Computed values

Task: estimate the DFT (r2SCAN) result for rock-salt indium(II) selenide.
Answer: volume 25.2 Å³ per atom

Q: What does DFT-PBEsol give for L12 TiCo3 (+0.8% uniaxial strain along [111])?
A: The volume is 11.3 Å³ per atom.
In the lab, unstrained TiCo3 (Pm-3m) shows a volume of 11.80 Å³/atom (diffraction).

Task: estimate the BEEF-vdW result for IrMn (P4/mmm, #123).
Answer: volume 13.4 Å³ per atom
As measured, IrMn (P4/mmm) has a volume of 13.53 Å³/atom (diffraction).

Task: estimate the DFT-PBEsol result for Mn5B2Ga (I4/mcm, #140).
Answer: volume 9.9 Å³ per atom

Q: What does hybrid DFT (HSE06) give for Co5Al4Ge (P4/mmm, #123) (remark: doubtful)?
A: The volume is 11.5 Å³ per atom.

Q: What does MACE-MPA-0 (machine-learned potential) give for V5RhAl2 (P-4m2, #115)?
A: The volume is 13.8 Å³ per atom.

Task: estimate the DFT-PBEsol result for TaNb3Mo3Al (R3, #146) (-1.5% biaxial strain in the (11-20) plane).
Answer: volume 16.2 Å³ per atom

Task: estimate the DFT (r2SCAN) result for Ti2IrSi2 (P4/mbm).
Answer: volume 14.6 Å³ per atom